{"formula": "WO2(SeO3)", "sg": "#9", "xc": "r²SCAN", "average volume per atom [Å3/atom]": 13.9}
{"formula": "ZnGaAl14", "sg": "#38", "xc": "r²SCAN", "average volume per atom [Å3/atom]": 15.9}
{"formula": "K2NpPuO6", "sg": "#225", "xc": "r²SCAN", "average volume per atom [Å3/atom]": 15.7}
{"formula": "BiAmRu2O7", "sg": "#74", "xc": "r²SCAN", "average volume per atom [Å3/atom]": 12.5}
{"formula": "Rb2GaSb2", "sg": "#62", "xc": "r2SCAN+rVV10", "average volume per atom [Å3/atom]": 38.1, "expt.": "volume 38.61 Å³/atom (diffraction)"}
{"formula": "K3TlNp2Se6", "sg": "#12", "xc": "r2SCAN+rVV10", "average volume per atom [Å3/atom]": 30.5}
{"formula": "YFe2GeP", "sg": "I4mm", "xc": "r²SCAN", "average volume per atom [Å3/atom]": 15.6}
{"formula": "Sr2RhPt3Ge4", "sg": "#115", "xc": "r²SCAN", "average volume per atom [Å3/atom]": 19.4}